DFT results

cubic Au4CaNa in F-43m / PBEsol with the coupling to phonons / Sommerfeld coefficient 5.84 mJ/(mol K²)
rhombohedral Ti3Sr2Ba2GeO12 in R-3m / r²SCAN / bulk elastic modulus 158 GPa
MgZn3Ti2O8 in C2/m / HSE / calculated energy gap 3.23 eV
trigonal Hf2B3Cl in P-3m1 / r2SCAN+rVV10 / net magnetization 0.00 μB/atom
triclinic Zr3Y2O9 in P1 / r²SCAN / formation enthalpy -3.79 eV atom⁻¹
tetragonal Ga3AsP2 in I-4m2 / r²SCAN / electron DOS mass 1.226 m_e / minimum directional electron effective mass 0.27 m_e / heaviest principal electron mass 0.36 m_e / vertical energy gap from the conduction band edge to the next band up 0.44 eV / hole DOS mass 1.029 m_e / smallest principal effective mass of holes 0.38 m_e
Ru2B3 in P63/mmc / r²SCAN / formation enthalpy -0.36 eV atom⁻¹
KBi2 in Fd-3m / GGA-PBEsol / phonon contribution to the resistivity at T = 300 K along the best-conducting axis 26.85 micro-ohm cm / resistivity anisotropy ρ_max/ρ_min 1.00 / phonon-limited electrical resistivity at 77 K from the Ziman formula 6.38 micro-ohm cm / phonon-limited (1/ρ)(dρ/dT) at T = 300 K 0.34 % per K / Drude transport lifetime τtr at T = 300 K 4.4 fs / ħω_p (PBEsol) 6.40 eV
orthorhombic K2GeO2 in P212121 / r2SCAN+rVV10 / atomic volume 18.9 Å³/atom
hexagonal GaPtTh in P-62m / GGA-PBEsol / ρ 13.31 g/cm³ / D(EF) 0.37 per eV per atom
LiAlI4 in Pmn21 / r2SCAN+rVV10 / total (electronic + ionic) dielectric constant 8.1
rhombohedral ordered Ge0.5Si0.5O2 in R-3, gap: G0W0 / the Bethe-Salpeter equation (on r2SCAN's bands) / S1 exciton binding energy (BSE) 2.008 eV / E(first bright exciton) − E(S1) 569 meV / energy of the first non-dark singlet exciton relative to the lowest singlet 497 meV / total oscillator strength density of the lowest-lying bright exciton 0.12 per nm³ / oscillator strength f of the lowest-energy bright exciton, maximized over light polarization 0.3 per nm³ / exciton singlet–triplet splitting 340.9 meV
orthorhombic Zn2TeO3Cl2 in Pccn / HSE / calculated minimum direct energy gap 5.11 eV
cubic In6MgSr in Fm-3m / r²SCAN / atomic volume 26.2 Å³/atom
Ac3RuIr2Sn3 in P-62m, element: Ir / r2SCAN, with a core hole / mean EB(Ir 4f7/2) with the core hole included 59.20 eV / range of Ir 4f7/2 core-level binding energies across sites 0.00 eV
monoclinic CuAgLu2Te4 in Cm / r2SCAN+rVV10 / ρ 7.67 g/cm³ / energy relative to competing phases 38 meV/atom / atomisation energy per atom 4.27 eV atom⁻¹
orthorhombic Al4CuCoMg2 in Amm2 / r²SCAN / formation enthalpy -0.20 eV atom⁻¹
PdSeO4 in C2/c / r2SCAN+rVV10 / ρ 4.90 g/cm³ / energy relative to competing phases 97 meV/atom / atomisation energy per atom 3.67 eV atom⁻¹
rhombohedral Al3BeHfSc in R-3m / GGA-PBEsol / phonon contribution to the resistivity at T = 300 K along the best-conducting axis 40.94 micro-ohm cm / resistivity anisotropy ρ_max/ρ_min 1.23 / phonon-limited electrical resistivity at 77 K from the Ziman formula 4.65 micro-ohm cm / phonon-limited (1/ρ)(dρ/dT) at T = 300 K 0.40 % per K / Drude transport lifetime τtr at T = 300 K 12.3 fs / ħω_p (PBEsol) 3.01 eV
tetragonal Ga3Ca5 in I4/mcm / r²SCAN / ρ 2.92 g/cm³ / energy relative to competing phases 6 meV/atom / atomisation energy per atom 2.80 eV atom⁻¹ / D(EF) 0.55 per eV per atom
NbO2(ClO2) in C2 / r2SCAN+rVV10 / atomic volume 15.1 Å³/atom
VO2F in Cc / r²SCAN / electronic part of the relative permittivity (εel) 5.14
monoclinic BeP2O6 in C2/m / r2SCAN+rVV10 / frequency of the lowest Γ-point optical mode 56 cm-1 / top of the phonon spectrum at Γ with the LO–TO correction applied 1367 cm-1
cubic SnRb2F6 in Fm-3m / r²SCAN / calculated minimum direct energy gap 6.64 eV
orthorhombic Li2GeSeS2 in Cmc21 / r2SCAN+rVV10 with independent particles and HSE06's gap, at 589 nm / refractive-index anisotropy Δn at 589 nm (when below the direct energy gap) 0.106 / refractive index at 589 nm (for photon energies below the direct gap) 2.31
IrTeCl in P42/mmc / r2SCAN+rVV10 / hyperbolic bandwidth 0.80 eV / metric chroma (C*) 3 / lightness L* 71 / color coordinate a* -2 / CIELAB yellow-blue coordinate b* 3 / smallest eigenvalue of the plasma frequency tensor 0.33 eV
paraelectric NbLiO3 / HSE / calculated energy gap 3.99 eV [experimental value: NbLiO3 (R3c): band gap 3.76 eV (powder, diffuse reflectance)]
orthorhombic AgPO3 in P212121 / r²SCAN / ρ 4.45 g/cm³ / energy relative to competing phases 21 meV/atom / atomisation energy per atom 4.64 eV atom⁻¹
triclinic K2CsAs7P4 in P1 / r²SCAN / atomic volume 31.9 Å³/atom
orthorhombic LaSeBr in Pca21 / r2SCAN+rVV10 / atomic volume 31.6 Å³/atom
tetragonal HfKCsO3 in I4mm / r²SCAN / ρ 5.81 g/cm³ / energy relative to competing phases 101 meV/atom / atomisation energy per atom 5.36 eV atom⁻¹
rhombohedral Zr4P3Te2 in R-3m / GGA-PBEsol / ωp,min over all directions 1.14 eV / maximum plasma frequency over all directions 4.00 eV / rms electron velocity at the Fermi level 4.80 10⁵ m/s / product of bulk resistivity and electron mean free path 23.4 10⁻¹⁶ Ω m² / product of bulk resistivity and mean free path along the most favourable axis 16.6 10⁻¹⁶ Ω m² / resistivity times electron mean free path along the axis where the product is largest 134.6 10⁻¹⁶ Ω m²